{"compound": "PtSbSe(010)", "space_group": "Pmn21", "system": "10.3 Å film", "method": "r²SCAN+SOC", "electronic density of states near the Fermi level (within about 0.2 eV) [states/eV per atom]": 0.702}
{"compound": "RbH (rubidium hydride)", "space_group": "Pm-3m", "method": "DD-r²SCANH", "computed maximum bandgap in the neighbourhood of the Fermi energy [eV]": 4.623, "computed occupied-unoccupied gap [eV]": 4.623, "experiment": "RbH (Fm-3m): band gap 4.91 eV (powder, optical transmission)"}
{"compound": "Sr", "space_group": "Im-3m", "system": "(111) surface, 13.5 Å film", "method": "r²SCAN", "work function φ [eV]": 2.48, "experiment": "Sr (fcc, Fm-3m): work function 2.6 eV"}
{"compound": "Ge2SSe", "space_group": "P21/c", "method": "TASK", "reciprocal of the direction-averaged inverse hole effective mass [m0]": 0.408}
{"compound": "NiCuZnAl", "space_group": "P4mm", "system": "neutral Cu-on-Zn antisite, 32-atom cell", "method": "HSE12", "electronic density of states near the Fermi level (within about 0.4 eV) [states/eV per atom]": 0.235}
{"compound": "Nb3Ta5N6", "space_group": "C2/m", "method": "TM", "remark": "doubtful: it includes the strain energy of another functional's geometry", "formation energy [eV per atom]": -1.05}
{"compound": "CaCuIn", "space_group": "P-62m", "system": "(10-10) surface, 12.7 Å film", "method": "r²SCAN+SOC", "remark": "doubtful: it includes the strain energy of another functional's geometry", "surface energy per unit area [J m⁻²]": 0.95}
{"compound": "Pd3Au4Cu", "space_group": "C2/m", "system": "(010) surface, 4.0 Å film", "method": "EAM (force field)", "surface energy per unit area [J m⁻²]": 1.35}
{"compound": "Sn2Ag2Ba(100)", "space_group": "I4/mmm", "system": "9.6 Å film", "method": "PBEsol+D3(BJ)", "work function φ [eV]": 3.75}
{"compound": "SrPdP", "space_group": "I41md", "system": "(100) surface, 10.5 Å film", "method": "BLYP", "electronic density of states near the Fermi level (within about 0.2 eV) [states/eV per atom]": 0.569}
{"compound": "Pd14MnMg", "space_group": "P4/mmm", "system": "neutral missing palladium atom (site 5 of 5), 32-atom cell", "method": "r²SCAN", "remark": "doubtful", "M_tot per cell [μ_B]": 13.9}
{"compound": "Ga4Au2Sc3", "space_group": "C2/m", "system": "germanium replacing gallium (next to 1 Au and 2 Ga), 1 in 16", "method": "r²SCAN+rVV10", "substitution energy E_sub [eV]": 0.21}
{"compound": "PtCu2Al", "space_group": "F-43m", "system": "(110) surface, 4.2 Å film", "method": "r²SCAN+SOC", "work function φ [eV]": 4.77}
{"compound": "Al2Ga3InN6", "space_group": "C222", "system": "neutral gallium interstitial, 24-atom cell, from the pure elements", "method": "r²SCAN", "defect formation energy [eV]": 8.20}
{"compound": "kaliochalcite (KH3Cu2S2O10)", "system": "neutral missing oxygen atom (site 3 of 4), 36-atom cell", "method": "AM05", "remark": "doubtful: the run may have ended in a false, metastable or unconverged electronic or spin state", "M_tot per cell [μ_B]": 0.010, "maximum spin magnetic moment on a single atom [μ_B]": 0.004}
{"compound": "AgCo2Ir", "space_group": "R-3m", "method": "PET-OMat-S (machine-learned potential)", "min. optical phonon freq. at Γ (imag. as negative) [cm⁻¹]": 35.92}
{"compound": "Ti4NbRu5", "space_group": "P4/mmm", "system": "(110) surface, 8.7 Å film", "method": "r²SCAN+SOC", "work function φ [eV]": 4.54}
{"compound": "Sn2Ag3Au7", "space_group": "P2/m", "system": "bismuth replacing tin, 1 in 4", "method": "LDA", "electronic density of states near the Fermi level (within about 0.4 eV) [states/eV per atom]": 0.360}
{"compound": "SnPtLaLi", "space_group": "F-43m", "system": "silver replacing platinum, 1 in 8", "method": "HSE06", "computed maximum bandgap in the neighbourhood of the Fermi energy [eV]": 0.686, "computed occupied-unoccupied gap [eV]": 0.000}
{"compound": "Fe2Co3Ni2", "space_group": "C2/m", "system": "(100) surface, 3.8 Å film", "method": "TM", "work function φ [eV]": 4.28}
{"compound": "InKRb2F6", "space_group": "I4/m", "system": "lead replacing indium, 1 in 4", "method": "r²SCAN", "M_tot per cell [μ_B]": 1, "maximum spin magnetic moment on a single atom [μ_B]": 0.236}
{"compound": "CsS3", "space_group": "P-1", "method": "HSE06", "formation energy [eV per atom]": -0.60}
{"compound": "TiSe2", "space_group": "P63/mmc", "system": "sheet, 2 layers", "method": "TM", "electronic density of states near the Fermi level (within about 0.2 eV) [states/eV per atom]": 0.346}
{"compound": "Cd6SSe4Te(100)", "space_group": "C2", "system": "6.5 Å film", "method": "Stillinger-Weber (force field)", "surface energy per unit area [J m⁻²]": 0.76}